O3Sc2 (space group #12) by HSEsol => calculated minimum direct energy gap 5.677 eV; vs lab value: O3Sc2 (Ia-3): band gap = 5.9 eV (single crystal)
CHf2N4 (space group #164), (0001) in-plane biaxial strain of +2% by hybrid DFT (HSE06) => calculated minimum direct energy gap 3.627 eV, orientationally averaged effective hole mass (harmonic average) 1.052 m₀, average in-plane normal stress (+ tensile, − compressive) 6.001 GPa
C8H18N4O6 (space group #14), under 0.5 GPa by DD-PBE0 => calculated minimum direct energy gap 7.380 eV
Br3Fe2N3P2 (space group #1) by evGW0@r2SCAN (remark: doubtful) => calculated minimum direct energy gap 0.700 eV
C5H13N3O3 (space group #2), (001) in-plane biaxial strain of -2% by HSE06+D3(BJ) => calculated minimum direct energy gap 5.808 eV, total energy per atom referenced to zero strain 0.985 meV/atom, average in-plane normal stress (+ tensile, − compressive) -0.811 GPa
C2H6Cd (space group #14), shear strain of +6.75% between the [010] and [100] directions by HSE06+D3 => calculated minimum direct energy gap 4.994 eV, total energy per atom referenced to zero strain 0.522 meV/atom, shear stress σ_s 0.250 GPa
MgO6SSr2 (space group #225) by HSE06@PBE => calculated minimum direct energy gap 4.215 eV
Hf2O8PbZr (space group #111) by DFT (r2SCAN) => calculated minimum direct energy gap 2.836 eV
BP (space group #136) by hybrid DFT (HSE06) => calculated minimum direct energy gap 2.076 eV, orientationally averaged effective hole mass (harmonic average) 0.356 m₀; vs lab value: BP (F-43m): smallest direct gap = 4.25 eV (film, photo- and electroreflectance)
Ag2MgSiTe4 (space group #121) by hybrid DFT (HSE06) => calculated minimum direct energy gap 1.427 eV, orientationally averaged effective hole mass (harmonic average) 0.303 m₀
Rb4HfS4 (space group I-42m), at 1 GPa by DSH => calculated minimum direct energy gap 5.121 eV
AuBa4CuSb2 (space group #123), with the lattice vectors of Ba4CuAuAs2 by HSE12s => calculated minimum direct energy gap 0.825 eV
GaIn6P7 (space group #146) by hybrid DFT (HSE06) => calculated minimum direct energy gap 1.563 eV, orientationally averaged effective hole mass (harmonic average) 0.191 m₀
B2InN3 (space group #176), under 1 GPa by r2SCAN+rVV10 => calculated minimum direct energy gap 2.349 eV
AlB3Ga4Sb8 (space group #25) by hybrid DFT (HSE06) => calculated minimum direct energy gap 0.413 eV
Cd2K2SrTe4 (space group #12) by DFT-PBEsol => calculated minimum direct energy gap 1.295 eV